Simulation summary

1. α-NiS [P63/mmc], [1-100] axis strained uniaxially by +2%: DFT (PBEsol) (remark: without LO-TO splitting) highest phonon wavenumber at q = 0 (without LO–TO splitting) 290 cm-1 [experiment: unstrained NiS (R3m): highest zone-centre phonon 370 cm⁻¹ (Raman)]